{"formula": "BiPt", "sg": "Pm-3m", "xc": "optB88-vdW", "polycrystalline transverse sound velocity [km s⁻¹]": 1.140, "θ_D from the mean sound velocity [K]": 136.0, "measured": "BiPt (P63/mmc): Debye temperature 158 K (from the low-temperature heat capacity, on a single crystal)"}
{"formula": "AlGaIn2O6", "sg": "P-6m2", "xc": "revPBE+D3(BJ)", "calculated lowest direct bandgap [eV]": 2.040}